According to r2SCAN, Sr4Ti3O10 in I4/mmm has a crystallographic density D_x of 5.06 g cm⁻³, an E_hull (compound itself excluded from the hull) of -1 meV per atom and an atomisation energy per atom of 6.33 eV/atom. According to r2SCAN, CuRuO4 in Pnc2, no. 30 has a net magnetic moment μ of 0.00 μB/atom. According to r2SCAN, SrSeO4 in P21/c has a single-particle level of the hole polaron measured from the VBM of 2.71 eV and a stabilisation energy of the self-trapped hole relative to the delocalised hole of 1.008 eV. At the r2SCAN level, Ti3ZnO in Cmcm shows an E_form of -1.30 eV/atom. At the r2SCAN level, the point defect V_Zn^0 in Ca2HgZnS4 in I-42m, no. 121 (Zn-rich) shows a formation energy of 3.85 eV. According to r2SCAN, the point defect F_i in LaIrO3 in Pnma, no. 62 (remark: may include the filling of a band) has a binding energy E_b of one inserted F atom of 1.14 eV. According to r2SCAN, Ru63Te in Fmm2, no. 42 (non-spin-polarized) has a mean atomic volume of 13.6 Å³ per atom. According to r2SCAN, GaCr4Te8 in F-43m has an E_form of -0.43 eV/atom. According to r2SCAN, the (0001) surface of Zr3Tc2Tl in P-3m1 has a surface energy per unit area of 1.51 J/m2. At the r2SCAN level, the (310) surface of Co3AlSi5 in C2/c (no spin) shows a surface energy per unit area of 1.65 J/m2. According to HSE06, Zn2AlPN4 in I-4 has an E_form of -0.76 eV/atom. At the HSE06 level, MgCd2Te3 in I-4m2, no. 119 shows a theoretical minimum direct band gap of 2.09 eV and a theoretical band gap with SOC of 1.80 eV. According to r2SCAN, TcAlGe in I4/mmm, no. 139 has an E_form of -0.14 eV/atom. At the HSEsol level, Ag8In8NTe15 in C2, no. 5 shows a mean atomic volume of 31.1 Å³ per atom. At the derived from HSE06+D3, and from the study of self-trapping (r²SCAN, with the carrier's self-interaction removed), with any spin-orbit correction level, RbTaB2O6 in Pmn2_1, no. 31 shows a theoretical bandgap with any SOC correction, minus the depth of the hole polaron level of 2.38 eV. At the HSEsol level, Pb11AuSn4Te16 in Cm (no spin) shows a mean atomic volume of 32.7 Å³ per atom. At the r2SCAN level, the (130) surface of Ca2BiVO6 in Cmc2_1, no. 36 shows a VBM depth below vacuum of 5.12 eV. According to r2SCAN, the (301) surface of Pd8Si in I4/mmm, no. 139 has an E_ad of H using r²SCAN of -0.60 eV, an E_ad of O using r²SCAN of 0.27 eV and a hydrogen adsorption energy minus oxygen adsorption energy with the r2SCAN meta-GGA functional of -0.87 eV. At the r2SCAN level, La3Re2O9 in P-1 shows a mean atomic volume of 13.9 Å³ per atom. Measurements on it find a volume of 13.81 Å³/atom (diffraction). At the an optimally tuned hybrid with spin-orbit coupling level, CaSnGeO5 in C2/c, no. 15 shows a theoretical band-gap energy of 5.56 eV. At the RPBE level, Ta2NiRh5 in Pbam, no. 55 (compare: elements) shows a RPBE equilibrium volume of 14.65 Å³ per atom and a ΔE_f (RPBE) of -0.561 eV/atom. According to a search for surface states (r²SCAN), monoclinic Cu2GeS3 has a theoretical in-gap extent of unoccupied surface states below the bulk CBM of 0.00 eV, a theoretical extent of occupied surface states into the band gap of 0.00 eV and a theoretical total extent of surface states into the band gap of 0.00 eV. At the HSE06 level, monoclinic CaGa2O4 shows a theoretical minimum direct band gap of 4.88 eV and a theoretical band gap with SOC of 4.88 eV. At the r²SCAN+rVV10 level, Cu2CdSn3S8 in R-3m, no. 166 shows a mean atomic volume of 21.4 Å³ per atom.